When InAs (wurtzite, P63mc) is measured, the band gap is 0.44 eV (nanostructure, 300 K, polarized photocurrent spectroscopy). When wurtzite InAs (P63mc) is calculated with HSE06, the calculated band-gap energy is 0.19 eV. When Ca2PbP2 (P-4m2, no. 115) is calculated with LDA, the enthalpy of formation is -0.72 eV per atom.